First-principles data

According to DFT-PBEsol, Mn2Hf3MoN3 (manganese hafnium molybdenum nitride) (Cmme) has a mean atomic volume of 11.9 A^3/atom.
According to DFT-r2SCAN, TiFe2Ga4 intermetallic (I4/mmm) has a mean atomic volume of 15.7 A^3/atom.
According to DFT-r2SCAN, Mg2Al4ZrSiN8 (P1) has a mean atomic volume of 11.2 A^3/atom.
According to DFT-HSE06, Cd3Cr9TeS15 (Pm) has a mean atomic volume of 19.6 A^3/atom.
At the DFT-PBEsol level, Li6Ni2CuN3 (lithium nickel copper nitride) (R-3) shows a mean atomic volume of 10.6 A^3/atom.
At the DFT-r2SCAN level, K2TaTcO5F (Cmmm) shows a mean atomic volume of 12.7 A^3/atom.
According to DFT-PBEsol, Fe2Co5Ga intermetallic (P4/mmm) has a mean atomic volume of 11.0 A^3/atom.
According to DFT-r2SCAN, Mg2Ga2O5 (Imma) (no spin) has a mean atomic volume of 10.1 A^3/atom.
At the DFT-r2SCAN level, TmFeRh2 (Fm-3m) shows a mean atomic volume of 15.9 A^3/atom.
At the DFT-r2SCAN level, Zr4C3 (zirconium carbide) (P4122) shows a mean atomic volume of 15.1 A^3/atom.
At the DFT-r2SCAN level, Mn9Cu3Ga4 intermetallic (P4/mmm) shows a mean atomic volume of 14.0 A^3/atom.
At the r²SCAN+rVV10 level, Mn3CoP3 (P21/m) shows a mean atomic volume of 12.8 A^3/atom.
At the r²SCAN+rVV10 level, Rh2RuTe6 (P2/m) shows a mean atomic volume of 23.5 A^3/atom.
According to r²SCAN+rVV10, GaMoTe2 (gallium molybdenum telluride) (P-1) has a mean atomic volume of 30.4 A^3/atom.
According to DFT-r2SCAN, YCu3O6 (P63mc) has a mean atomic volume of 11.4 A^3/atom.
At the r²SCAN+U+rVV10 level, CoSnO4 (cobalt tin oxide) (P2/c) shows a mean atomic volume of 10.1 A^3/atom.
At the r²SCAN+rVV10 level, CuInAlTe4 (copper indium aluminum telluride) (C2221) shows a mean atomic volume of 31.5 A^3/atom.
At the r²SCAN+rVV10 level, LaAg3SnO5 (P1) shows a mean atomic volume of 15.0 A^3/atom.
According to DFT-r2SCAN, TmCrGe (thulium chromium germanide) (Pnma) has a mean atomic volume of 19.6 A^3/atom.
According to DFT-r2SCAN, Ti4Co8Sn3Si (I4/mmm) has a mean atomic volume of 13.3 A^3/atom.
According to DFT-r2SCAN, Ta4N (tantalum nitride) (I41md) has a mean atomic volume of 15.6 A^3/atom.
According to r²SCAN+rVV10, HgInSbTe (R3m) has a mean atomic volume of 35.3 A^3/atom.
In experiments on SrAgSb (P63/mmc), the volume is 27.93 Å³/atom (diffraction). According to r²SCAN+rVV10, SrAgSb (P63/mmc) has a mean atomic volume of 28.0 A^3/atom.
According to DFT-r2SCAN, Zn3InSi (zinc indium silicide) (P-3) (no spin) has a mean atomic volume of 18.7 A^3/atom.